Computed values

With DFT-PBE, we obtain for the (1 1 0) surface of rocksalt ZrN (6.4 Å film) a work function of 2.95 eV. When ZrN (Fm-3m) is measured, the work function is 3.9 eV.
With DFT-PBEsol, we obtain for the (1 0 0) surface of strontium copper germanide (SrCu2Ge2) [I4/mmm] (6.3 Å film) a work function of 3.94 eV.
With DFT-PBE, we obtain for the (0 1 0) surface of Sr-Ga-Al compound SrGa2Al2 [Imm2] (6.7 Å film) a work function of 3.54 eV.
Calculations on the (1 1 0) surface of scandium tantalum germanide (ScTaGe4) [F222] (4.4 Å film) with DFT-PBEsol yield a work function of 3.95 eV.
With DFT-PBEsol, we obtain for the (1 0 0) surface of platinum palladium silicide (PtPdSi) [I-4m2] (4.0 Å film) a work function of 5.22 eV.
Calculations on a (001) film of RuCoSi2 (about 9 Å thick, with Ni for the outermost Ru) with DFT (LDA) yield a work function of 4.88 eV.
Calculations on a (100) film of GeTe (about 12 Å thick, with Pb for the outermost Ge) with r2SCAN+rVV10 yield a work function of 5.52 eV.
Calculations on an atomically thin sheet of As2 I2 Mo1 Ta1 [Cm] (2 layers) with rev-vdW-DF2 (remark: doubtful) yield a work function of 3.52 eV.
Calculations on the (1 0 0) surface of Ge1 Si1 Ta1 Ti1 [Pmn2_1] (5.2 Å film) with revPBE yield a work function of 4.29 eV.
Calculations on the (1 1 0) surface of L10 AuAg [P4/mmm] (8.2 Å film) with DFT-PBEsol yield a work function of 4.51 eV.
With PBE+D3, we obtain for an atomically thin sheet of Bi1 Cl1 In1 P1 [R3m] (2 layers) (remark: doubtful) a work function of 5.52 eV.
With rSCAN, we obtain for an atomically thin sheet of 3R graphite (C) (3 layers) a work function of 4.42 eV. In experiments on C (graphene, P63/mmc), the work function is 4.6 eV (monolayer).
Calculations on the (001) surface of B20 RuGe [P213] (9.7 Å film) with WC yield a work function of 4.71 eV.
With DFT-PBE, we obtain for the (11-20) surface of Ti3HfCN3 [R3m] (6.2 Å film) a work function of 3.42 eV.
Calculations on a (001) thin film of W-Mo compound WMo (about 13 Å thick ({110} on the underlying cubic axes), with Re for the outermost Mo) with DFT-PBEsol yield a work function of 4.98 eV.
With DFT (r2SCAN), we obtain for the (110) surface of MgCd [Pmma] (4.1 Å film) a work function of 3.66 eV.
With DFT-PBE, we obtain for the (1 0 0) surface of iron zirconium silicide (Fe2ZrSi2) [I4/mmm] (3.8 Å film) (remark: doubtful) a work function of 4.59 eV.
Calculations on the (0001) surface of iron sulfide (Fe2S3) [R-3c] (9.1 Å film) with DFT-PBE (remark: doubtful) yield a work function of 4.46 eV.
Calculations on the (1 1 0) surface of hafnium zirconium niobium nitride (HfZrNbN3) [I4mm] (8.9 Å film) with DFT (r2SCAN) yield a work function of 2.34 eV.
With r2SCAN+rVV10, we obtain for the (110) surface of Mg4Ag5Cd [P4/mmm] (9.5 Å film) a work function of 4.26 eV.
With DFT-PBE, we obtain for the (0 0 1) surface of titanium selenide (TiSe) [Pnma] (15.7 Å film) a work function of 3.91 eV.
Calculations on the (100) surface of Ru2GeSi [P21] (9.5 Å film) with hybrid DFT (HSE06) yield a work function of 4.68 eV.
With DFT (r2SCAN), we obtain for the (0 0 1) surface of Ru-In compound RuIn3 [P4_2/mnm] (7.2 Å film) a work function of 4.30 eV.
With DFT-PBEsol, we obtain for the (100) surface of TaNb3N4 [Imm2] (4.4 Å film) a work function of 3.95 eV.